At the PBE+U level, tetragonal In6VGe2O9 (#139) shows a largest local magnetic moment (spin contribution) of 2.590 μ_B.
According to PET-OMAD-S+D3(BJ) (machine-learned potential), cubic Bi2O3 (bismuth trioxide) (#227) ((111) biaxial strain, ε = +1%) has a mean atomic volume of 16.7 A^3/atom. Experiment gives unstrained Bi2O3 (P-421c) a volume of 16.88 Å³/atom (diffraction).